Calculated properties

## IrAsSe (P213)
r²SCAN results
computed VBM–CBM gap: 1.62 eV

## Sn2TeSe6 (P-31m)
PBEsol+D3(BJ) results
ΔEf: -0.26 eV/atom

## Hf₂Si (No. 140)
rev-vdW-DF2 results
volume: 18.6 A^3/atom

## Ca₂PdAgP₂ (No. 187), constrained to the Ca₂PdCuP₂ lattice
PBEsol results
phonon-limited in-plane resistivity ρab at room temperature: 9.331 μΩ cm
λe-ph: 0.230
electronic mean free path at room temperature: 20.27 nm

## MgZr2Rh (P4mm)
HSE06 results
volume: 19.5 A^3/atom

## Hf₃PtS₃Se₅ (No. 156), (0001) biaxial strain, ε = -1%
mTASK results
computed VBM–CBM gap: 0.74 eV

## TaV₂Mo₅ (No. 139)
HISS results
remark: without LO-TO splitting
ω_max(Γ): 347 1/cm

## NiInSn (No. 46)
PET-OMat-S (machine-learned potential) results
remark: doubtful: the cell and its end members may not have kept one structure
energy relative to the composition-weighted average of NiIn₂ and NiSn₂ in their I4/mcm forms: -8.574 meV/atom

## Ta₂CO (No. 156)
HSE06 results
bulk elastic modulus: 225 GPa

## Ag₄CaSb₂ (No. 166)
HSE06 results
ΔEf: -0.35 eV/atom

## Hf₂RhAu₃ (No. 99)
LDA results
N(E) within ~0.2 eV of EF: 0.456 states/eV per atom

## GeO₂ (No. 1)
PBEsol results
remark: without LO-TO splitting
ω_max(Γ): 960 1/cm
experiment: GeO2 (rutile-type, P42/mnm): highest zone-centre phonon 873 cm⁻¹ (300 K, micro-Raman spectroscopy)

## V₆CuAu (No. 200)
PBEsol results
spin polarisation of the electronic states near the Fermi level: 10.30 %
GH: 81.11 GPa
Hill Young's modulus EH: 214.8 GPa
C11: 366.4 GPa
C12: 121.8 GPa
C44: 61.25 GPa

## CdI2-type SiS2 (P-3m1)
RPA@r2SCAN results
energy per atom referenced to the I4̄2d structure: 78.60 meV/atom

## CaRhZn₂ (No. 160)
r²SCAN results
D_calc: 5.608 g/cm³
average nearest-neighbor distance: 2.614 Å
lattice parameter along the a axis: 4.302 Å
cell parameter along the c axis: 15.17 Å
mean distance between the rhodium site and the 10 closest atoms: 2.804 Å

## FrNa₂AsS₄ (No. 121)
SCAN results
hole conductivity effective mass (directional harmonic mean): 1.384 m₀